SmP5O14 (P21/c): theory against experiment

Volume
- calculated, r2SCAN meta-GGA: 12.75 Å³/atom
- lab: 12.71 Å³/atom (diffraction)